Calculated properties

1. CdRh2Zn in Fm-3m: WC calculated bandgap 0.00 eV
2. Y$_3$B$_2$ in R$\bar{3}$m: r2SCAN+rVV10 calculated bandgap 0.00 eV
3. ordered Mg$_{0.75}$Zn$_{0.25}$O in Pm$\bar{3}$m, +2% (001) biaxial strain, out-of-plane dimension fixed: hybrid DFT (HSE06) calculated bandgap 3.76 eV
4. NaInTe2 in R-3m: vdW-DF2 calculated bandgap 0.00 eV
5. LiCu3 in Pm-3m, +2.4% shear strain between [110] and [001]: DFT (r2SCAN) calculated bandgap 0.00 eV
6. TaCoRh in C2/m, -1% biaxial strain in the (001) plane: DFT-PBEsol calculated bandgap 0.00 eV
7. Rh$_4$As$_4$Se$_3$S in R3: evGW0@PBEsol calculated bandgap 1.65 eV
8. Ga$_2$Se$_2$Te in R$\bar{3}$m, lattice fixed to that of Sb$_2$Se$_2$Te: sX-LDA calculated bandgap 0.00 eV
9. ScInAl2N4 in R-3m, -3.6% biaxial strain in the (0001) plane: v2-sregTM calculated bandgap 1.27 eV
10. BaSiN$_2$ in I$\bar{4}$2d, (110) plane strained biaxially by +2.4%: GW (G0W0 from r2SCAN) calculated bandgap 3.23 eV; vs experiment: unstrained BaSiN2 (Cmce): band gap = 4.1 eV (powder, diffuse reflectance)
11. TaTi$_2$Si$_6$ in C222: DFT-PBEsol calculated bandgap 0.00 eV
12. SnCuZr in P6$_3$mc, +1.5% (0001) biaxial strain, out-of-plane dimension fixed: DFT (LDA) calculated bandgap 0.00 eV
13. InMg$_2$NaSe$_2$S$_2$ in Fmm2: DD-PBE0 calculated bandgap 3.72 eV
14. HfMgN$_2$ in R$\bar{3}$m, 5 GPa: hybrid DFT (HSE06) calculated bandgap 2.19 eV
15. MnAl in Pm-3m: HISS calculated bandgap 0.00 eV
16. Fe$_2$WZr in P4/mmm: hybrid DFT (HSE06) calculated bandgap 0.00 eV
17. VN$_2$S$_6$ in R3, +2.25% (0001) biaxial strain, out-of-plane dimension fixed: HSE06+D3(BJ) calculated bandgap 0.00 eV
18. wulfenite (lead molybdenum oxide): DFT (LDA) calculated bandgap 2.17 eV
19. Mg2STe in P3m1, -3% uniaxial strain along [0001]: sX-LDA calculated bandgap 2.14 eV
20. MgGeAs2 in I-42d: OFR2 calculated bandgap 0.99 eV
21. SnAuLa in P6$_3$/mmc: WC calculated bandgap 0.00 eV
22. Zr$_5$Ti in C2/m: DFT (r2SCAN) calculated bandgap 0.00 eV
23. Hf4Cr in I4/m: HSEsol calculated bandgap 0.00 eV
24. GaAl2P3 in Imm2, at 8 GPa: hybrid DFT (HSE06) calculated bandgap 2.13 eV